First-principles data

Task: estimate the HSE06@PBE result for the Cd2MgS3(11-20) surface (#156) (4.1 Å thick film).
Answer: electron affinity 3.40 eV

Q: What does DFT (PBE) give for the (100) surface of Mn2FeSn (Ama2) (8.6 Å film)?
A: The workfunction is 4.37 eV.

Q: What does DFT (PBEsol) give for BaNb3O6 (R3m)?
A: The electronic DOS in a window of about ±0.4 eV centered on the Fermi energy is 0.405 states/eV per atom.

Task: estimate the r²SCAN+D3(BJ) result for the point defect H_i (q = 0) in Mo3B2 (#127) (supercell size: 30 atoms).
Answer: electronic DOS in a window of about ±0.4 eV centered on the Fermi energy 0.477 states/eV per atom

Experiment gives LaAlSi (I41md) a = 4.308, c = 14.662 Å (body-centered tetragonal, LaPtGe-type, powder x-ray diffraction).
Q: What does DFT (PBE) give for LaAlSi (#109)?
A: The a-axis length is 4.324 angstrom and the cell length c is 14.68 angstrom.

Task: estimate the rSCAN result for LaLuN2 (P4/mmm).
Answer: volume 16.0 Å³/atom

Q: What does DFT (PBEsol) give for Sr2HfRuO6 (I4/m)?
A: The largest on-site spin moment is 1.381 Bohr magnetons.

Q: What does PBE+D3(BJ) give for In substituting for Sn in ZrSnS2Se2 (P3m1) (1 in 4)?
A: The a-axis length is 3.698 angstrom and the doped-site bond distance d_avg, averaged over the 6 nearest neighbours is 2.679 angstrom.